Q: What does DFT-r2SCAN give for Sc8Sn (I4/mmm)?
A: The average volume per atom is 24.2 Å³/atom.

Q: What does r2SCAN+U give for Fr3VCl6·4H2O (Immm)?
A: The average volume per atom is 21.4 Å³/atom.

Task: estimate the DFT-r2SCAN result for Pt1 Rh1 Ta1 Zn1 (I4̄m2, No. 119).
Answer: average volume per atom 14.8 Å³/atom

Q: What does DFT-r2SCAN give for Mo5 Nb6 W1 (Immm, No. 71)?
A: The average volume per atom is 16.7 Å³/atom.

Task: estimate the DFT-r2SCAN result for LaMnIn4 (Pmma).
Answer: average volume per atom 24.5 Å³/atom

In experiments on PdF2 (P42/mnm), the volume is 13.87 Å³/atom (diffraction).
Q: What does DFT-r2SCAN give for palladium(II) fluoride (PdF₂) (P2₁/c, No. 14)?
A: The average volume per atom is 15.1 Å³/atom.

Task: estimate the r2SCAN+rVV10 result for Ba1 Cl6 Hg1 Rb2 (P2₁/c, No. 14).
Answer: average volume per atom 32.0 Å³/atom

Q: What does DFT-r2SCAN give for Mg1 Ni6 Zn5 (Immm, No. 71)?
A: The average volume per atom is 11.8 Å³/atom.

Task: estimate the r2SCAN+U result for Cs3 F9 Pu1 Rb2 (P3̄m1, No. 164).
Answer: average volume per atom 25.3 Å³/atom

Q: What does DFT-r2SCAN give for Au5 P1 Sr6 (Immm, No. 71)?
A: The average volume per atom is 27.3 Å³/atom.

Q: What does r2SCAN+rVV10 give for I1 O1 Tl3 (P6₃/mmc, No. 194)?
A: The average volume per atom is 28.5 Å³/atom.

Task: estimate the r2SCAN+rVV10 result for Cs2 Cu2 S4 Ti1 (P4₂/mcm, No. 132).
Answer: average volume per atom 24.1 Å³/atom

Q: What does DFT-r2SCAN give for Ac2 Cd1 O6 Ru1 (P2₁/c, No. 14)?
A: The average volume per atom is 14.2 Å³/atom.

Task: estimate the DFT-r2SCAN result for Ca1 Mn1 P2 Ru1 (I4̄m2, No. 119).
Answer: average volume per atom 15.7 Å³/atom

Task: estimate the r2SCAN+rVV10 result for vacancy-ordered double perovskite cesium hafnium chloride.
Answer: average volume per atom 30.3 Å³/atom

Task: estimate the r2SCAN+rVV10 result for Ba2 I1 P1 (R3̄m, No. 166).
Answer: average volume per atom 39.9 Å³/atom

Q: What does DFT-r2SCAN give for Ag1 Mg4 (I4/m, No. 87)?
A: The average volume per atom is 20.6 Å³/atom.

Q: What does DFT-r2SCAN give for Pd9In2Sb (P4/mmm)?
A: The average volume per atom is 16.1 Å³/atom.

Q: What does DFT-r2SCAN give for K3PtO2 (Pnnm)?
A: The average volume per atom is 22.1 Å³/atom.

Task: estimate the r2SCAN+rVV10 result for I5 P1 Sc4 (C2/m, No. 12).
Answer: average volume per atom 28.6 Å³/atom

Task: estimate the DFT-r2SCAN result for Ga1 Mn1 V6 (Amm2, No. 38).
Answer: average volume per atom 13.2 Å³/atom

Task: estimate the DFT-r2SCAN result for Au6 Ba2 Si3 (P6̄2m, No. 189).
Answer: average volume per atom 22.2 Å³/atom

Q: What does r2SCAN+U give for F6 Na1 Ni1 Ru1 (C2/m, No. 12)?
A: The average volume per atom is 15.7 Å³/atom.

Q: What does r2SCAN+rVV10 give for C3 Cl1 O3 Tc1 (I4̄3m, No. 217)?
A: The average volume per atom is 16.2 Å³/atom.

Task: estimate the r2SCAN+rVV10 result for H4 N2 Na1 Rb1 (Pnma, No. 62).
Answer: average volume per atom 11.9 Å³/atom

Task: estimate the DFT-r2SCAN result for Co9 La1 Zr2 (R3̄m, No. 166).
Answer: average volume per atom 14.2 Å³/atom

Q: What does r2SCAN+rVV10 give for Ac1 Br1 N1 (C2/m, No. 12)?
A: The average volume per atom is 25.5 Å³/atom.

Experiment gives Ga1 Mg1 (I41/a) a volume of 19.16 Å³/atom (diffraction).
Task: estimate the DFT-r2SCAN result for Ga1 Mg1 (P4/mmm, No. 123).
Answer: average volume per atom 18.4 Å³/atom

Experiment gives O6 Re1 Sr2 Zn1 (I4/m) a volume of 12.46 Å³/atom (diffraction).
Task: estimate the DFT-r2SCAN result for O6 Re1 Sr2 Zn1 (I4/m, No. 87).
Answer: average volume per atom 12.4 Å³/atom

Task: estimate the DFT-r2SCAN result for Ba2 Cu1 O2 Se2 Zn1 (P3m1, No. 156).
Answer: average volume per atom 22.6 Å³/atom

Q: What does DFT-r2SCAN give for Au1 Hf1 Pd6 (P4/mmm, No. 123)?
A: The average volume per atom is 15.7 Å³/atom.

Q: What does r2SCAN+U give for F3 O1 W1 (P2₁2₁2₁, No. 19)?
A: The average volume per atom is 13.1 Å³/atom.